AM05 gives rock-salt InN (space group Fm-3m) (remark: without LO-TO splitting) a highest optical phonon frequency at Γ of 276 1/cm. As measured, InN (F-43m) has a highest zone-centre phonon of 457 cm⁻¹ (film, Raman scattering).
PET-OMat-S (machine-learned potential) predicts that CoPtSi$_{2}$ (space group Pm) (remark: without LO-TO splitting) has a highest optical phonon frequency at Γ of 425 1/cm.
SevenNet-l3i5 (machine-learned potential) gives Al2CTe (space group R3m) (remark: without LO-TO splitting) a highest optical phonon frequency at Γ of 623 1/cm.
MACE-MPA-0 (machine-learned potential) gives TaNbCo$_{6}$ (space group P4/mmm) (remark: without LO-TO splitting) a highest optical phonon frequency at Γ of 257 1/cm.
rev-vdW-DF2 predicts that SnZnTe$_{2}$ (space group P4mm) (remark: without LO-TO splitting) has a highest optical phonon frequency at Γ of 162 1/cm.
r2SCAN gives Al$_{2}$NP (space group P3m1) (remark: without LO-TO splitting) a highest optical phonon frequency at Γ of 665 1/cm.
RPBE predicts that LaAl$_{4}$ (space group I4/mmm) (remark: without LO-TO splitting) has a highest optical phonon frequency at Γ of 367 1/cm.
PET-OMat-S (machine-learned potential) gives Pb$_{5}$Hg$_{3}$S$_{4}$Se$_{4}$ (space group R3m) (remark: without LO-TO splitting) a highest optical phonon frequency at Γ of 241 1/cm.
optB88-vdW predicts that a sheet of WS2 (remark: without LO-TO splitting) has a highest optical phonon frequency at Γ of 425 1/cm.
PET-OMat-S (machine-learned potential) gives AlBNP (space group P3m1) (in the GaBNP lattice) (remark: without LO-TO splitting) a highest optical phonon frequency at Γ of 816 1/cm.
PBE+D3(BJ) predicts that InGaS$_{2}$ (space group R3m) (remark: without LO-TO splitting) has a highest optical phonon frequency at Γ of 323 1/cm.
PET-OMat-S (machine-learned potential) gives ZnSiN$_{2}$ (space group R3m) (remark: without LO-TO splitting) a highest optical phonon frequency at Γ of 986 1/cm.
Stillinger-Weber (force field) predicts that Zn$_{4}$SeTe$_{3}$ (space group R3m) (remark: without LO-TO splitting) has a highest optical phonon frequency at Γ of 307 1/cm.
SevenNet-0 (machine-learned potential) gives an atomically thin sheet of Mo$_{2}$SSe$_{3}$ (uniaxial ε = +4% along the shortest lattice translation) (remark: without LO-TO splitting) a highest optical phonon frequency at Γ of 378 1/cm.
SevenNet-0 (machine-learned potential) gives Mg$_{5}$S$_{4}$Se (space group I4/mmm) (remark: without LO-TO splitting) a highest optical phonon frequency at Γ of 296 1/cm.
PBEsol predicts that Al2PAs (space group P3m1) (-3% biaxial strain in the (11-20) plane) (remark: without LO-TO splitting) has a highest optical phonon frequency at Γ of 474 1/cm.
PBEsol gives Hg$_{3}$Sn (space group C2/m) (remark: without LO-TO splitting) a highest optical phonon frequency at Γ of 133 1/cm.
PBE predicts that B1 LiCl (+1.6% [001] uniaxial strain) (remark: without LO-TO splitting) has a highest optical phonon frequency at Γ of 180 1/cm. Experiment gives LiCl (Fm-3m) a highest zone-centre phonon of 201 cm⁻¹ (film, far-infrared transmission).
LDA gives TaS$_{2}$ (space group P-3m1) (in the HfS$_{2}$ lattice) (remark: without LO-TO splitting) a highest optical phonon frequency at Γ of 343 1/cm. When unstrained TaS2 (2H, P63/mmc) is measured, the highest zone-centre phonon is 400 cm⁻¹ (Raman spectroscopy).
MACE-MPA-0 (machine-learned potential) predicts that Sr$_{2}$RuNbO$_{6}$ (space group I4/m) (remark: without LO-TO splitting) has a highest optical phonon frequency at Γ of 683 1/cm.
PBE+D3(BJ) predicts that SiPCl (space group Ima2) (remark: without LO-TO splitting) has a highest optical phonon frequency at Γ of 618 1/cm.
PBE predicts that LiI (space group P63mc) (remark: without LO-TO splitting) has a highest optical phonon frequency at Γ of 307 1/cm. When LiI (Fm-3m) is measured, the highest zone-centre phonon is 144 cm⁻¹ (film, far-infrared transmission).
PET-OMAD-S (machine-learned potential) predicts that hexagonal Na$_{3}$Sb (space group P6$_{3}$/mmc) ((0001) biaxial strain, ε = -1.5%) (remark: without LO-TO splitting) has a highest optical phonon frequency at Γ of 204 1/cm.
PBEsol predicts that rock-salt CsCl (remark: without LO-TO splitting) has a highest optical phonon frequency at Γ of 98 1/cm. In experiments on CsCl (Pm-3m), the highest zone-centre phonon is 101 cm⁻¹ (film, far-infrared transmission).